| Crystal | Space group | Case | Method | Remark | Result | experiment |
|---|---|---|---|---|---|---|
| YRuSn3 | I4mm | (100) surface, 4.7 Å film | r2SCAN | doubtful: the cells may differ in a second way, such as a distortion that only some of them made, so their differences needn't come from the stated change | surface energy 0.78 J/m² | - |
| orthorhombic CrPd₅Au₆(001) surface | Immm | t_film = 17.9 Å | r2SCAN | not the ground state | work function 5.18 eV | - |
| orthorhombic Mg₃S₂Se(100) surface | Immm | t_film = 3.7 Å | HSE06 | - | computed smallest direct gap 3.021 eV | - |
| monoclinic LuBiO₄(010) surface | P2/c | t_film = 10.8 Å | EV93 | doubtful: the cells may differ in a second way, such as a distortion that only some of them made, so their differences needn't come from the stated change | electron affinity 5.41 eV | - |
| MnP-type nickel monosilicide(001) surface | Pnma | t_film = 8.3 Å | PBEsol | - | work function 4.46 eV | NiSi (Pnma): work function = 4.84 eV (approximate value) |
| triclinic ZrSe₂Br₂ | P-1 | neutral Se monovacancy (site 1 of 2), 30-atom supercell | r2SCAN+D3(BJ) | - | largest shift of a host atom 1.132 Å | - |
| Hf2NbMo3 | R-3m | neutral Nb-on-Mo antisite, 24-atom cell, from the pure elements | MS-PBEl | doubtful: it includes the strain energy of another functional's geometry | formation energy 0.25 eV | - |
| trigonal BaIrGaO₆(11-20) surface | P312 | t_film = 5.2 Å | PBEsol | - | surface energy 0.55 J/m² | - |
| hexagonal NbRuCo(10-10) surface | P6₃/mmc | t_film = 14.5 Å | PBEsol | - | surface energy 2.78 J/m² | - |
| LaIr2Ge2 | P4/nmm | (100) surface, 8.5 Å film | LDA | - | computed band gap 0.00 eV | bulk LaIr2Ge2 (P4/nmm): band gap = 0 eV (a metal, no gap) |
| Sc4RhPd2In | R-3m | - | r2SCAN+rVV10 | - | density of states within about 0.4 eV of the Fermi level 0.578 states/eV per atom | - |
| hexagonal Ta₂V₃Sn | P6₃/mmc | neutral H interstitial, relative to the pure elements, supercell of 36 atoms | HSE06 | doubtful: it includes the strain energy of another functional's geometry | formation energy -0.94 eV | - |
| rhombohedral ScRu₂CoGa₄ | R-3m | - | HSE06 | - | density of states within about 0.2 eV of the Fermi level 0.234 states/eV per atom | - |
| tetragonal AgCuAl₂Te₄ | I-42m | - | r2SCAN | - | electron effective mass 0.14 electron masses | - |
| D019 MoIr₃ | - | Pd at the Ir position, 1 in every 18 substituted | HSE06 | - | substitution energy 0.88 eV | - |
| La2ScPt3Si4 | P-4m2 | neutral Pt interstitial, 30-atom cell | v2-sregTM | - | density of states within about 0.4 eV of the Fermi level 0.421 states/eV per atom | - |
| orthorhombic PtNi₃Zn₄ | Pmmm | neutral H interstitial, 32-atom supercell | LDA | - | density of states within about 0.4 eV of the Fermi level 0.325 states/eV per atom | - |
| orthorhombic SrMgAu(010) surface | Pnma | t_film = 6.7 Å | HSE06 | doubtful: it includes the strain energy of another functional's geometry | surface energy 0.68 J/m² | - |
| monoclinic Ti₇Sn₄ | C2/m | Bi at the Sn position (10-fold site), 1 in every 12 substituted | r2SCAN | - | lattice constant a 9.878 Å; lattice constant b 5.705 Å; lattice constant c 8.122 Å; mean distance from the doped site to its 10 nearest neighbours 2.888 Å; change in volume per atom 0.446 % | - |
| rhombohedral BiFeO3 | R3c | Se substituting for Fe, 1 in 8 | N12 | doubtful: it includes the strain energy of another functional's geometry | substitution energy 2.54 eV | - |
| tetragonal LaCu₂(110) surface | I4₁/amd | t_film = 12.7 Å | HSE06 | - | work function 3.02 eV | - |
| SrAu2Ag2 | I4/mmm | Pd substituting for Ag, 1 in 10 | r2SCAN+SOC | - | substitution energy -0.30 eV | - |
| Co2Ga3 | P-3m1 | neutral Co interstitial, 30-atom cell, Ga-rich | r2SCAN+SOC | doubtful: it includes the strain energy of another functional's geometry | formation energy 0.01 eV | - |
| tetragonal BaAl₂Te₄(101) surface | P4/nbm | t_film = 10.5 Å | PBEsol | doubtful: the cells may differ in a second way, such as a distortion that only some of them made, so their differences needn't come from the stated change | computed band gap 1.55 eV | - |
| defect chalcopyrite cobalt thiogallate | - | In at the Co position, 20% In substitution | r2SCAN | - | net spin moment of the cell 11 μB; largest spin moment on one atom 2.284 μB | - |
| trigonal YSc₃Al₂N₆ | P-3m1 | neutral Y monovacancy, relative to the pure elements, supercell of 48 atoms | MACE-MPA-0 (machine-learned potential) | - | formation energy 5.13 eV | - |
| tetragonal MgLaY | I4mm | - | PBEsol | - | lowest optical phonon at the zone centre (negative if imaginary) 97.44 cm⁻¹ | - |
| orthorhombic InGaSb₂(110) surface | Pmc2₁ | t_film = 7.7 Å | LDA | - | computed band gap 0.62 eV | bulk Ga0.5In0.5Sb (alloy, F-43m): band gap = 0.43 eV |
| TiPtAu | - | (001) film, about 8 Å thick (on the ordered crystal's own axes), with Ag for the outermost Au | r2SCAN | - | density of states within about 0.2 eV of the Fermi level 0.797 states/eV per atom | - |
| tetragonal Sn₃Te | P4/mmm | - | r2SCAN+D3(BJ) | - | density of states within about 0.4 eV of the Fermi level 0.407 states/eV per atom | - |
| tetragonal CaInAs | P4/nmm | - | HSE12 | - | density of states within about 0.2 eV of the Fermi level 0.211 states/eV per atom | - |
| tetragonal TiAl₃N₄ | I4/mmm | - | MN15-L | - | density of states within about 0.4 eV of the Fermi level 0.240 states/eV per atom | - |